[HISS] tetragonal mercury gallium selenide (HgGa2Se4) (space group P-42m, no. 111): volume per atom = 25.7 Å^3/atom
[r2SCAN] hexagonal Mg4Nb2O9 (space group P6_3/m, no. 176): formation energy = -2.94 eV atom⁻¹; vs experiment: Mg4Nb2O9 (P-3c1): formation enthalpy = -4424 kJ/mol (powder, DSC heat of reaction of MgO with Nb2O5)
[rev-vdW-DF2] rhombohedral GaBP2 (space group R3m, no. 160), uniaxial [1-100] strain of +1.5%: calculated band-gap energy = 0.42 eV
[LDA] Mg4CoPt3Sb4 (space group P-43m) (remark: doubtful: it includes the strain energy of another functional's geometry): formation energy = -0.59 eV atom⁻¹
[r2SCAN] MgSiO3 post-perovskite (space group Cmcm), -1% uniaxial strain along [010] (remark: without LO-TO splitting): top zone-centre optical mode = 829 1/cm; vs experiment: unstrained MgSiO3 (R-3): highest zone-centre phonon = 802 cm⁻¹ (powder, 293 K, Raman spectroscopy)
[MACE-MPA-0 (machine-learned potential)] Hf4RhZn (space group P4/mmm): volume per atom = 19.2 Å^3/atom
[r²SCAN+D3(BJ)] Lu4N2TeSSe (space group Cm): volume per atom = 21.4 Å^3/atom
[r²SCAN+SOC] monoclinic Sc2TiC2 (space group C2/c, no. 15), keeping the Sc2VC2 lattice: density of states within about 0.2 eV of the Fermi energy = 0.453 states/eV per atom
[r2SCAN] YLu3Zn2In2 (space group P-4m2): formation energy = -0.45 eV atom⁻¹
[PET-OMAD-S (machine-learned potential)] GaAlN2 (space group R-3m), at 1.5 GPa: volume per atom = 8.8 Å^3/atom
[MS1] trigonal InAl5AsSb5 (space group P3m1, no. 156), under 3 GPa: calculated lowest direct band-gap energy E_dir = 0.929 eV
[r2SCAN] orthorhombic Zr2TiGeO8 (space group C222, no. 21) (remark: without LO-TO splitting): top zone-centre optical mode = 840 1/cm